DFT results

SevenNet-l3i5 (machine-learned potential) run on Hf8Ti4OsRu3 [I4/mmm] finished: mean atomic volume = 18.3 Å³/atom
LDA run on cubic TaC finished: mean atomic volume = 10.8 Å³/atom; vs measured: volume = 11.04 Å³/atom (diffraction)
r²SCAN run on Co5Ga4Ge [P4/mmm] (remark: doubtful) finished: mean atomic volume = 11.7 Å³/atom
PET-OMAD-S (machine-learned potential) run on Li4Ag3 [I4/mmm] finished: mean atomic volume = 15.4 Å³/atom
r²SCAN run on Rb2SrSn2S4 [C2/m] finished: mean atomic volume = 30.6 Å³/atom
LDA run on Pt3Ag5 [Cmmm] finished: mean atomic volume = 15.5 Å³/atom
PET-MAD-S 1.6+D3(BJ) (machine-learned potential) run on Sn3GeS4Se4 [P222] finished: mean atomic volume = 30.0 Å³/atom
PBEsol run on Ca4Ag3AuPb8 [I-42m] finished: mean atomic volume = 25.6 Å³/atom
HSE06 run on MgY2Te4 [C2/m] finished: mean atomic volume = 32.4 Å³/atom
r2SCAN+SOC run on Ba3Sr5Ca2Zn2 [Imm2] finished: mean atomic volume = 46.8 Å³/atom
PBEsol run on NbIrPb [F-43m] finished: mean atomic volume = 20.4 Å³/atom
PET-OMat-S (machine-learned potential) run on CuAg3TiTe4 [I222] finished: mean atomic volume = 28.6 Å³/atom
r²SCAN run on PdCu2Ag6 [Immm] finished: mean atomic volume = 15.8 Å³/atom
PBEsol run on Sc3Pt2Cu3 [P-62m] finished: mean atomic volume = 16.7 Å³/atom
r²SCAN run on C40 TaSi2 finished: mean atomic volume = 14.4 Å³/atom; vs measured: volume = 14.47 Å³/atom (diffraction)
r²SCAN run on FeCoNi6 [Fm-3m] finished: mean atomic volume = 10.7 Å³/atom